Computed values

formula; space group; case; experiment; theory; result
SiCl2F3I; Cmce; at 0.5 GPa; -; r²SCAN+D3(BJ); "lattice constant a 6.385 Å; lattice constant b 8.220 Å; lattice constant c 23.11 Å; density 3.099 g/cm³; mean distance to the nearest neighbour 1.958 Å"
4H-germanium; -; -; "a = 3.99, c = 13.107 Å (4-layer polytype, powder X-ray diffraction refinement); Ge (Fd-3m): density 5.33 g/cm³ (300 K, intrinsic)"; DFT-r2SCAN; "lattice constant a 4.000 Å; lattice constant c 13.13 Å; density 5.302 g/cm³; mean distance to the nearest neighbour 2.450 Å; shortest distance from Ge to its first shell of neighbours 2.448 Å; longest distance from Ge to its first shell of neighbours 2.472 Å"
Ag3 Cl5; #12; +2% [010] uniaxial strain; -; DFT-r2SCAN; "lattice constant a 11.20 Å; lattice constant b 6.223 Å; lattice constant c 7.906 Å; density 4.223 g/cm³; mean distance to the nearest neighbour 2.458 Å; shortest distance from Ag to its first shell of neighbours 2.451 Å"
beta-indium(II) selenide; -; -; a = 4, c = 16.62 Å (β, exfoliated flakes, X-ray diffraction), density 5.55 g/cm³ (hexagonal); HSE06+D3; "lattice constant a 4.027 Å; lattice constant c 17.21 Å; density 5.326 g/cm³; mean distance to the nearest neighbour 2.639 Å; shortest distance from In to its first shell of neighbours 2.639 Å; longest distance from In to its first shell of neighbours 2.789 Å"
Co4 Fe1 Ni1 Pt6; #25; -; -; DFT-PBEsol; "lattice constant a 2.663 Å; lattice constant b 5.344 Å; lattice constant c 10.98 Å; density 16.16 g/cm³; mean distance to the nearest neighbour 2.619 Å"
Cd1 Pb2 S5 Sn2; #160; -; -; DFT-r2SCAN; "lattice constant a 4.110 Å; lattice constant c 50.26 Å; density 6.265 g/cm³; mean distance to the nearest neighbour 2.876 Å"
Co1 Ge2 Ni3; #99; +2.4% (001) biaxial strain; -; DFT-r2SCAN; "lattice constant a 3.534 Å; lattice constant c 5.883 Å; density 8.596 g/cm³; mean distance to the nearest neighbour 2.308 Å; shortest distance from Co to its first shell of neighbours 2.274 Å; longest distance from Co to its first shell of neighbours 2.695 Å"
Pb7 S1 Se5 Te1; #160; -1.5% [0001] uniaxial strain; -; DFT-r2SCAN; "lattice constant a 4.407 Å; lattice constant c 74.02 Å; density 8.024 g/cm³; mean distance to the nearest neighbour 3.079 Å; shortest distance from Se to its first shell of neighbours 3.080 Å; longest distance from Se to its first shell of neighbours 3.092 Å"
K2NaZnF6; I4/m; -; -; DFT-PBEsol; "lattice constant a 5.848 Å; lattice constant c 8.331 Å; density 3.270 g/cm³; mean distance to the nearest neighbour 2.138 Å"
In3 Pd2; #164; -2.4% (0001) biaxial strain; unstrained In3 Pd2 (P-3m1): a = 4.537, c = 5.508 Å; DFT-r2SCAN; "lattice constant a 4.451 Å; lattice constant c 5.666 Å; density 9.520 g/cm³; mean distance to the nearest neighbour 2.740 Å; shortest distance from Pd to its first shell of neighbours 2.714 Å; longest distance from Pd to its first shell of neighbours 3.106 Å"
Ga1 Ni1 Pt4; #65; spin-unpolarized; -; DFT-PBEsol; "lattice constant a 3.895 Å; lattice constant b 11.10 Å; lattice constant c 3.884 Å; density 17.97 g/cm³; mean distance to the nearest neighbour 2.614 Å"
Cd1 Pb1 S6 Sn4; #10; under 4 GPa pressure; -; DFT-r2SCAN; "lattice constant a 7.005 Å; lattice constant b 4.021 Å; lattice constant c 9.744 Å; density 5.971 g/cm³; mean distance to the nearest neighbour 2.789 Å; shortest distance from S to its first shell of neighbours 2.742 Å"
Al6 Cu1 Pt1; #123; under 3 GPa pressure; -; DFT-r2SCAN; "lattice constant a 3.920 Å; lattice constant c 7.581 Å; density 5.994 g/cm³; mean distance to the nearest neighbour 2.656 Å; shortest distance from Al to its first shell of neighbours 2.617 Å; longest distance from Al to its first shell of neighbours 2.840 Å"
Al3 As1 Ga2 Sb4; #8; -2% [010] uniaxial strain; -; DFT-HSE06; "lattice constant a 22.32 Å; lattice constant b 4.206 Å; lattice constant c 6.109 Å; density 4.711 g/cm³; mean distance to the nearest neighbour 2.575 Å; shortest distance from Sb to its first shell of neighbours 2.627 Å"
S2 Sc3 Te1; #164; under 3 GPa pressure; -; r²SCAN+D3(BJ); "lattice constant a 3.706 Å; lattice constant c 21.48 Å; density 4.246 g/cm³; mean distance to the nearest neighbour 2.645 Å; shortest distance from Te to its first shell of neighbours 2.846 Å; longest distance from Te to its first shell of neighbours 2.906 Å"
TiCoGe; P-62m; at 10 GPa; TiCoGe (Fe2P type, hexagonal, P-62m) at ambient pressure: a = 6.222, c = 3.727 Å (X-ray diffraction); DFT-r2SCAN; "lattice constant a 6.065 Å; lattice constant c 3.636 Å; density 7.717 g/cm³; mean distance to the nearest neighbour 2.414 Å; shortest distance from Co to its first shell of neighbours 2.340 Å; longest distance from Co to its first shell of neighbours 2.904 Å"
chromium diboride; #166; -; CrB2 (P6/mmm): density 5.15 g/cm³; DFT-r2SCAN; "lattice constant a 2.907 Å; lattice constant c 19.11 Å; density 5.245 g/cm³; mean distance to the nearest neighbour 1.853 Å; shortest distance from Cr to its first shell of neighbours 2.088 Å; longest distance from Cr to its first shell of neighbours 2.220 Å"
MnGaAl3; Imma; -; -; DFT-PBEsol; "lattice constant a 4.885 Å; lattice constant b 9.639 Å; lattice constant c 6.441 Å; density 4.503 g/cm³; mean distance to the nearest neighbour 2.438 Å; shortest distance from Al to its first shell of neighbours 2.429 Å"
Nb2 S5 Se3 V2; #6; ferromagnetically ordered; -; rev-vdW-DF2; "lattice constant a 5.766 Å; lattice constant b 3.322 Å; lattice constant c 11.94 Å; density 4.974 g/cm³; mean distance to the nearest neighbour 2.424 Å; β of the conventional cell 90.41 °"
C12H8N2O4; P-1; -; a = 3.738, b = 6.393, c = 10.779 Å (single crystal, 298 K, single-crystal X-ray diffraction, on the paper's own axes); r²SCAN+D3(BJ); "lattice constant a 3.617 Å; lattice constant b 6.342 Å; lattice constant c 10.71 Å; density 1.695 g/cm³; mean distance to the nearest neighbour 1.159 Å"
Nb1 S4 Se2 Sn2; #12; -; -; r²SCAN+D3(BJ); "lattice constant a 13.61 Å; lattice constant b 3.597 Å; lattice constant c 8.849 Å; density 4.858 g/cm³; mean distance to the nearest neighbour 2.541 Å; β of the conventional cell 103.4 °"
Co2 Hf3 Ni2 Si5; #25; under 4 GPa pressure; -; DFT-r2SCAN; "lattice constant a 3.930 Å; lattice constant b 7.984 Å; lattice constant c 5.669 Å; density 8.506 g/cm³; mean distance to the nearest neighbour 2.358 Å; shortest distance from Si to its first shell of neighbours 2.279 Å"
Cu5 Sn1; #65; under 8 GPa pressure; -; DFT-r2SCAN; "lattice constant a 3.767 Å; lattice constant b 10.64 Å; lattice constant c 3.747 Å; density 9.647 g/cm³; mean distance to the nearest neighbour 2.525 Å; shortest distance from Sn to its first shell of neighbours 2.632 Å"
La1 Mg2 Ni9; #166; -; a = 4.924, c = 23.875 Å (single crystal XRD), density 7.11 g/cm³; DFT-PBEsol; "lattice constant a 4.832 Å; lattice constant c 23.45 Å; density 7.520 g/cm³; mean distance to the nearest neighbour 2.484 Å"